Compound & Symmetry & System & Method & Remark & Result & experiment \\
\hline
Ge2As2Te5 & P-3m1 & +2.4% biaxial strain in the (0001) plane & HSE06@PBE & doubtful: the step to a band edge, which was taken from another method's bands, may not hold here & calculated minimum direct band gap 0.547 eV & - \\
barium strontium titanium oxide BaSrTi2O6 & Pm, #6 & - & MACE-MPA-0 (machine-learned potential) & - & formation energy from the elements -3.26 eV per atom & - \\
Hf2Nb2CN3 & R-3m & - & r2SCAN & - & electronic DOS in a window of about ±0.2 eV centered on the Fermi energy 0.326 states/eV per atom & - \\
ordered SnS1.5Se0.5 & Ima2, #46 & -0.5% biaxial strain parallel to (001) & PBE & - & calculated minimum direct band gap 0.852 eV & - \\
Hg5SeTe4 & R3m & - & PET-OMAD-S (machine-learned potential) & - & bulk modulus 42 GPa & - \\
tantalum molybdenum nitride Ta5MoN6 & P-6m2, #187 & - & WC & - & electronic DOS in a window of about ±0.4 eV centered on the Fermi energy 0.178 states/eV per atom & - \\
AlIn4P4As & Imm2, #44 & - & LDA & - & frequency of the lowest Γ-point optical mode (negative values denote imaginary frequencies) 47.99 1/cm & - \\
CsAsF6 & R-3 & on the lattice of RbAsF6 & PBEsol & - & static ε_r 4.4 & - \\
barium zinc oxide Ba2ZnO3 & C2/c, #15 & - & revPBE+D3(BJ) & doubtful: it includes the strain energy of another functional's geometry & formation energy from the elements -2.23 eV per atom & - \\
K2GeAs2 & Ibam, #72 & - & HSE06@PBE & - & calculated minimum direct band gap 1.607 eV & - \\
lepidocrocite (HFeO2) & Cmcm, #63 & - & LDA & not the ground state & net magnetization 1.13 μ_B/atom & - \\
iron magnesium oxide FeMgO2 & C2/m, #12 & - & LDA & not the ground state; doubtful & electronic DOS in a window of about ±0.4 eV centered on the Fermi energy 0.641 states/eV per atom & - \\
Zn2CdSeTe2 & Cm, #8 & under biaxial strain of +2.4% in the (010) plane, other dimensions fixed & r2SCAN & - & average electron effective mass 0.10 m₀ & - \\
Mo3WSe3S3Te2 & Pm, #6 & +1.5% biaxial strain parallel to (001) & PBE+D3(BJ) & - & V/N 20.4 Å³ per atom & - \\
ordered Si0.5Ge0.5 & I-4m2, #119 & - & PBE & - & formation energy from the elements 0.02 eV per atom & - \\
copper aluminum iodide CuAlI4 & - & isolated sheet, isotropic in-plane strain of +1% & PBE & - & calculated bandgap 0.59 eV & - \\
europium gallium boride Eu5Ga2B8 & P4/mbm, #127 & - & PBE+U & - & net magnetization 2.43 μ_B/atom & - \\
tetragonal WMgSr2O6 & - & -1.2% biaxial strain parallel to (001) & PBE & - & strain along the (001) plane normal 0.987 % & - \\
BaCu3O4 & Cmmm & - & LDA & - & V/N 14.2 Å³ per atom & volume = 14.97 Å³/atom (diffraction) \\
Nb2Si2CGe3 & Cmm2, #35 & - & PBE & - & V/N 17.1 Å³ per atom & - \\
AgIn & R-3m & +3% biaxial strain in the (0001) plane & LDA & doubtful & average electron speed at the Fermi level 11.22 10⁵ m/s; strain energy per atom 10.21 meV atom⁻¹ & - \\
GeBi4Te7 & P-3m1 & +1.5% biaxial strain in the (0001) plane & rev-vdW-DF2 & - & strain along the (0001) plane normal -1.683 % & - \\
WSSe & P-6m2, #187 & +4.5% biaxial strain parallel to (0001) & LDA & - & calculated bandgap 0.15 eV & WSSe (P3m1): optical gap = 1.9 eV (film, 1 layer, 0 K, photoluminescence) \\
Al6P2As3Sb & P3m1, #156 & - & LDA & - & V/N 17.8 Å³ per atom & - \\
MgKHBr2 & Pmmm, #47 & - & PBEsol & - & formation energy from the elements -1.24 eV per atom & - \\
ordered ZnS0.5Se0.5 & P3m1, #156 & - & PBEsol & - & calculated bandgap 1.34 eV & - \\
ScBi2FeO6 & R3 & - & PET-OMat-S (machine-learned potential) & - & stiffness matrix element C44 44.53 GPa; Poisson's ratio (Voigt–Reuss–Hill average) 0.297; longitudinal wave velocity of the polycrystalline aggregate 4.703 km/s; polycrystalline shear wave velocity 2.525 km/s; Debye temperature derived from elastic moduli 352.8 K & - \\
Ge5Si & P3m1, #156 & +0.75% biaxial strain parallel to (11-20) & PBEsol & - & V/N 22.5 Å³ per atom & - \\
ordered WSe0.25Te1.75 & P3m1, #156 & ε_[1-100] = -2%, uniaxial & HSE06@PBE & - & calculated minimum direct band gap 1.145 eV & - \\
YScAlN3 & I4mm & at 6 GPa & PBEsol & - & calculated minimum direct band gap 0.319 eV & - \\
MnFe2Ni9 intermetallic & P-3m1, #164 & +1.5% biaxial strain parallel to (0001) & PBE & - & V/N 11.4 Å³ per atom & - \\
CrNbCN & P3m1, #156 & - & r2SCAN & - & V/N 9.8 Å³ per atom & - \\